Simulation summary

* NiCu3 (space group I4/mmm), neutral Cu-on-Ni antisite, 32-atom cell: DFT-r2SCAN mean outward shift of the defect site's first shell of neighbours 0.010 Å, largest shift of a host atom 0.010 Å
* Cs3Ag3As2 (space group R-3m): mTASK mean electron effective mass 0.43 electron masses
* In2Al (space group C2/c): DFT-r2SCAN lattice constant a 9.030 Å, lattice constant b 7.038 Å, lattice constant c 5.657 Å
* Ti3Pt2NiSi3 (space group P3m1): PET-OMat-S (machine-learned potential) elastic constant C44 72.04 GPa, Poisson's ratio (Hill average) 0.292, longitudinal speed of sound in a polycrystal 5.811 km/s, transverse speed of sound in a polycrystal 3.148 km/s, elastic Debye temperature 412.9 K
* wolframite-type GaTaO$_{4}$, Fe replacing Ga, site fraction 1/4: DFT-r2SCAN computed widest gap near the Fermi level 2.007 eV, computed gap between filled and empty levels 2.007 eV [expt.: undoped GaTaO4 (P2/c): band gap 4.61 eV (powder, diffuse reflectance)]
* InAu2Bi (space group Pm), neutral In vacancy, 24-atom cell: HISS density of states within about 0.4 eV of the Fermi level 0.347 states/eV per atom
* Hf$_{3}$Co$_{3}$Ga (space group Cmcm, No. 63), Sn replacing Ga, site fraction 1/6: BEEF-vdW density of states within about 0.4 eV of the Fermi level 0.839 states/eV per atom
* VPdAu(110) (space group I4mm, No. 107), 3.9 Å thick layer: HSEsol density of states within about 0.2 eV of the Fermi level 0.351 states/eV per atom, spin polarisation near the Fermi level 23.17 %
* BePbZn$_{6}$S$_{8}$ (space group Cm, No. 8), neutral Zn monovacancy (site 2 of 6), 32-atom supercell: r2SCAN+rVV10 computed widest gap near the Fermi level 0.869 eV, computed gap between filled and empty levels 0.000 eV
* N$_{5}$S$_{5}$Cl (space group C2/c, No. 15), Se replacing Cl, site fraction 1/4: r2SCAN+D3(BJ) net spin moment of the cell 1 μB, largest spin moment on one atom 0.597 μB
* Cr$_{4}$Fe$_{8}$Al$_{3}$Ga (space group P$\bar{4}$3m, No. 215): DFT-r2SCAN formation energy 0.04 eV per atom
* HfPtSi (space group Pnma, No. 62), Mn replacing Pt, site fraction 1/8: DFT-r2SCAN substitution energy 1.31 eV
* CaPtGa2 (space group Cmcm), (001) surface, 13.8 Å film: DFT-r2SCAN computed band gap 0.00 eV
* CaLaFeSnO$_{6}$ (space group Pc, No. 7), N replacing O (site 6 of 6), site fraction 1/24: DFT-r2SCAN (remark: not the ground state) substitution energy 4.50 eV
* Ni6SiS2 (space group I4mm), (100) surface, 3.5 Å film: HISS work function 5.00 eV
* Ga2Al4P3As3 (space group P3m1), Zn substituting for Ga (site 1 of 2), 1 in 8: r2SCAN-L computed widest gap near the Fermi level 1.359 eV, computed gap between filled and empty levels 0.000 eV
* BeTlCl$_{3}$(110) (space group C2/m, No. 12), 13.5 Å thick layer: WC ionization potential 6.89 eV
* Hf$_{2}$ZrSn$_{2}$Se$_{10}$ (space group P$\bar{1}$, No. 2), neutral Sn monovacancy, 30-atom cell, chemical potentials of the pure elements: PET-MAD-S 1.6 (machine-learned potential) (remark: doubtful: it includes the strain energy of another functional's geometry) formation energy 3.71 eV
* Au$_{3}$Ag (space group P6$_{3}$/mmc, No. 194), neutral Ag monovacancy, 24-atom supercell: DFT (LDA) (remark: doubtful) density of states within about 0.4 eV of the Fermi level 0.241 states/eV per atom
* IrCu$_{8}$(110) (space group I4/mmm, No. 139), 10.8 Å thick layer: rMS-RPBEl density of states within about 0.2 eV of the Fermi level 0.474 states/eV per atom
* ScZrAl (space group I4mm), (100) surface, 11.0 Å film: r2SCAN+SOC (remark: doubtful: it includes the strain energy of another functional's geometry) surface energy 1.78 J/m²
* Ag2Hg6BiSbO12 (space group R-3): WC computed band gap 0.29 eV
* W5Ag3 (space group Immm), (100) surface, 8.3 Å film: DFT-PBEsol work function 4.28 eV
* Al5P4As (space group Cm), (010) surface, 3.9 Å film: r2SCAN+D4 electron affinity 3.64 eV
* Heusler TaCo$_{2}$Ga: DFT-r2SCAN net magnetic moment 0.50 μB per atom
* W$_{3}$Pd$_{13}$ (space group Amm2, No. 38), Nb replacing W (next to 11 Pd and 1 W), site fraction 1/6: r2SCAN+D3(BJ) substitution energy -1.47 eV
* In$_{3}$Se$_{4}$ (space group R$\bar{3}$m, No. 166), Pt replacing In (6-fold site), site fraction 1/12: DFT-r2SCAN density of states within about 0.4 eV of the Fermi level 0.144 states/eV per atom
* In$_{3}$AsSb$_{2}$ (space group P1, No. 1), Ge replacing In (next to 3 As, 2 In and 1 Sb), site fraction 1/18: DFT-r2SCAN density of states within about 0.4 eV of the Fermi level 0.335 states/eV per atom
* In$_{3}$Al$_{3}$PAs$_{5}$ (space group P1, No. 1), Sn replacing P, site fraction 1/4: DFT-HSE06 (remark: doubtful: it includes the strain energy of another functional's geometry) substitution energy 2.41 eV
* SrAg$_{2}$SbAs(100) (space group P4/nmm, No. 129), 9.2 Å thick layer: MS1 (remark: doubtful: it includes the strain energy of another functional's geometry) surface energy 0.63 J/m²
* Ti$_{4}$Pd$_{4}$Zn(001) (space group I4/mmm, No. 139), 3.8 Å thick layer: vdW-DF-cx work function 3.61 eV
* SiGe (space group R3m, No. 160): DFT-PBEsol computed widest gap near the Fermi level 0.344 eV, computed gap between filled and empty levels 0.344 eV [expt.: Si0.5Ge0.5 (alloy, amorphous): optical gap 1.45 eV (film, hydrogenated a-Si,Ge:H, about 50 at.% Ge, glow discharge, Tauc plot)]